Simulation summary

Crystal  Space group  System  Theory  Remark  Calculated VBM–CBM gap [eV]  expt.
trigonal InBiF6  P-3, trigonal  -  revPBE0  -  5.3  -
Cd3NbAu4  P4/mmm  on the lattice of Mg3NbAu4  HISS  -  0.0  -
PbHg2Zn3Se6  Pmm2  on the lattice of CdHg2Zn3Se6  Hartree-Fock  -  6.5  -
cubic platinic oxide  Pa-3, cubic  -1.2% biaxial strain in the (111) plane  SCAN  doubtful: so small a gap may close between the k-points  0.0  PtO2 (P-3m1): band gap = 1.8 eV (nanostructure, quoted from Jin et al.)
rhombohedral HgCrO2  R-3m, rhombohedral  spins up-up-down-down  HSE06 hybrid DFT  -  0.0  -
tetragonal Ta7Ti  P4/mmm, tetragonal  on the lattice of TiW7  r2SCAN meta-GGA  -  0.0  -
rhombohedral Al7P2AsSb4  R3m, rhombohedral  -  DFT (PBEsol)  -  0.3  -
orthorhombic ruthenium tetracarbonyl  Ibam, orthorhombic  -  r²SCAN+rVV10  -  2.4  -
Cu3I2ClBr6  C2/m  on the lattice of Ag3I2ClBr6  HSE06 hybrid DFT  -  0.6  -
orthorhombic ordered Hf0.5Zr0.5OSe  Pmm2, orthorhombic  at 2 GPa  HSE06@PBE  -  1.8  -
orthorhombic NiRh2Cs2S4  Cmcm, orthorhombic  -  r2SCAN meta-GGA  -  0.3  -
tetragonal CrLi2RbO4  I-42m, tetragonal  spins ferromagnetic  v2-sregTM  -  0.3  -